According to DFT-PBEsol, CaIr2Ga2 intermetallic [P4/mbm] has an average volume per atom of 16.0 Å^3/atom.

According to DFT (r2SCAN), the tantalum niobium boride Ta2NbB6 [R-3m] has an average volume per atom of 9.2 Å^3/atom.

According to CAM-B3LYP, beta-GaN (+1.6% uniaxial strain parallel to [110]) has an average volume per atom of 11.5 Å^3/atom. As measured, unstrained GaN (P63mc) has a volume of 11.52 Å³/atom (diffraction).

According to HSE06+D3, SnPt2S4Se2 [P3m1] has an average volume per atom of 21.0 Å^3/atom.

At the r²SCAN+D3(BJ)-ATM level, V6AlSn intermetallic [P3] shows an average volume per atom of 14.2 Å^3/atom.

According to rev-vdW-DF2, GeSb2S4 [R3m] (-1.6% (0001) biaxial strain) has an average volume per atom of 22.9 Å^3/atom.

According to OFR2, Y2Ni3 intermetallic [Cmce] has an average volume per atom of 17.0 Å^3/atom.

According to DFT-PBEsol, Ga3AsTe3 [R3m] (pressure: 6 GPa) has an average volume per atom of 21.8 Å^3/atom.